PET-OMat-S+D3(BJ) (machine-learned potential) predicts that BiSbSe3 (Cm) (at 6 GPa) has a mean atomic volume of 23.6 A^3/atom.

GGA-PBEsol gives In₄Ga₂P₃As₃ (Cm, monoclinic) a mean atomic volume of 24.9 A^3/atom.

PET-MAD-S 1.6 (machine-learned potential) gives NbCr₂Si₆ (C222, orthorhombic) (-1% (001) biaxial strain) a mean atomic volume of 12.5 A^3/atom.

PET-OMAD-S (machine-learned potential) gives lime (CaO) (P = 8 GPa) a mean atomic volume of 12.7 A^3/atom. Experiment gives CaO (Fm-3m) at ambient pressure a volume of 13.91 Å³/atom (diffraction).

PET-OMAD-S (machine-learned potential) gives hexagonal Ni₂In (P6₃/mmc, hexagonal) (P = 2 GPa) a mean atomic volume of 13.3 A^3/atom. Experiment gives Ni2In (P63/mmc) at ambient pressure a volume of 13.56 Å³/atom (diffraction).

r²SCAN gives ordered Sn₀.₂₅Ge₀.₃₇₅Si₀.₃₇₅ (Pm, monoclinic) (-1.2% (001) biaxial strain) a mean atomic volume of 24.1 A^3/atom.

GGA-PBEsol gives BaAg₂TiSe₄ (I222, orthorhombic) (+2% (001) biaxial strain) a mean atomic volume of 26.5 A^3/atom.

PBE+D3(BJ) predicts that 1T-SnSe2 (P-3m1) has a mean atomic volume of 25.6 A^3/atom. Experimentally, it has a volume of 25.73 Å³/atom (diffraction).